Calculated properties

When the Ce-Co-Al compound CeCoAl4 [Cmcm, #63] is calculated with PET-OMat-S (machine-learned potential), the bulk modulus K is 86 GPa.
When the scandium thallium fluoride ScTlF6 [R-3, #148] is calculated with DFT (r2SCAN), the cell volume per atom is 15 Å^3/atom.
When the scandium sulfide Sc2S3 [Fddd, #70] (at 0.5 GPa) is calculated with DFT (PBEsol), the hole effective mass (harmonic mean over directions) is 0.420 m_e.
When the Ta-Pt compound TaPt [Pm-3m, #221] is calculated with mBEEF, the cell volume per atom is 16 Å^3/atom.
We ran HSE12s on NiPdIn2 [Pmmm] (Pmmm order) and found that its computed VBM–CBM gap is 0.0 eV.
When the Sc-Zr-Bi compound ScZrBi [I4/mmm, #139] (-4.5% equibiaxial strain in (110)) is calculated with AM05, the electronic DOS in a window of about ±0.2 eV centered on the Fermi energy is 1.008 states/eV per atom.
We ran DFT (PBEsol) on Au6Si [P4/mmm] and found that its enthalpy of formation is 0.0 eV per atom.
We ran DFT (r2SCAN) on Si5S6 [C2/m] (-0.8% uniaxial strain along [100]) and found that its electronic DOS in a window of about ±0.4 eV centered on the Fermi energy is 0.277 states/eV per atom, its E_strain is 0.240 meV per atom and its uniaxial stress (tension positive) is -0.435 GPa.
When the strontium lead selenide Sr4PbSe5 [I4/mmm, #139] is calculated with DFT (PBEsol), the hole effective mass (harmonic mean over directions) is 0.208 m_e.
When the lanthanum yttrium antimonide La5Y3Sb8 [R-3m, #166] (+1.5% equibiaxial strain in (0001)) is calculated with DFT (r2SCAN), the E_strain is 4.242 meV per atom and the mean in-plane stress (negative in compression) is 1.370 GPa.
We ran r2SCAN+rVV10 on Li14Mn2O9 [P-3] (+2% biaxial strain in the (0001) plane) and found that its largest atomic spin magnetic moment is 3.981 μB, its E_strain is 3.326 meV per atom and its mean in-plane stress (negative in compression) is 2.824 GPa.
We ran DFT-LDA on the Ti-Ta-Co compound TiTaCo6 [Fm-3m, #225] and found that its cell volume per atom is 11 Å^3/atom.
When GaAl4N2Sb3 [R3m] is calculated with DFT (PBEsol), the electronic DOS in a window of about ±0.2 eV centered on the Fermi energy is 0.239 states/eV per atom.
We ran r2SCAN+rVV10 on BaGe4O9 [P321, #150] (+1.6% equibiaxial strain in (11-20)) and found that its cell volume per atom is 13 Å^3/atom. When unstrained BaGe4O9 (P3) is measured, the volume is 13.17 Å³/atom (diffraction).
When BaAl2Zr2O8 [P-3] is calculated with DFT (PBEsol), the computed VBM–CBM gap is 4.3 eV.
We ran rev-vdW-DF2 on WCl6 [R-3] (+4.5% shear strain between [1-100] and [11-20]) and found that its E_strain is 1.190 meV per atom and its shear stress τ is 0.334 GPa.
When antifluorite K2O is calculated with hybrid DFT (HSE06), the computed lowest direct bandgap is 3.585 eV, the G_VRH is 14.18 GPa, the Young's modulus (Voigt–Reuss–Hill average) is 36.92 GPa, the C11 is 67.80 GPa, the C12 is 12.76 GPa and the C44 is 8.78 GPa.
When the Cs-Pt-Bi compound Cs2PtBi2 [Cmcm, #63] (at the lattice parameters of Cs2PtSb2) is calculated with DFT (PBEsol), the bulk modulus K is 18 GPa.
We ran DFT-LDA on the potassium gold germanide K3AuGe4 [Pmmn, #59] (remark: doubtful) and found that its hole effective mass (harmonic mean over directions) is 0.945 m_e.
We ran rev-vdW-DF2 on AsB4N2P [Pmm2, #25] (remark: without LO-TO splitting) and found that its highest phonon wavenumber at q = 0 (without LO–TO splitting) is 1264 cm^-1.
When the Pd-Ag-Zn-Al compound PdAgZnAl [P-43m, #215] is calculated with MACE-MPA-0 (machine-learned potential), the enthalpy of formation is -0.4 eV per atom.
We ran HSE06+BSE on the lutetium niobium vanadium oxide Lu2NbVO8 [C2, #5] (at 4.5 GPa) (remark: doubtful) and found that its Eb^exc of the direct-exciton ground state is 0.737 eV.
We ran PBEsol+DMFT on the Mn-Rh-Cd compound MnRh2Cd4 [P4/mmm, #123] (at the lattice parameters of MnRh2Ga4) and found that its computed VBM–CBM gap is 0.0 eV.
We ran DFT (r2SCAN) on the vanadium tungsten oxide V2WO8 [P1, #1] (50% unlike-species pairs, Cm ordering) and found that its lattice parameter along the a axis is 3.681 Å, its b is 3.907 Å, its unit-cell parameter c is 10.03 Å, its ρ_calc is 4.844 g/cm^3 and its average nearest-neighbor distance is 1.723 Å.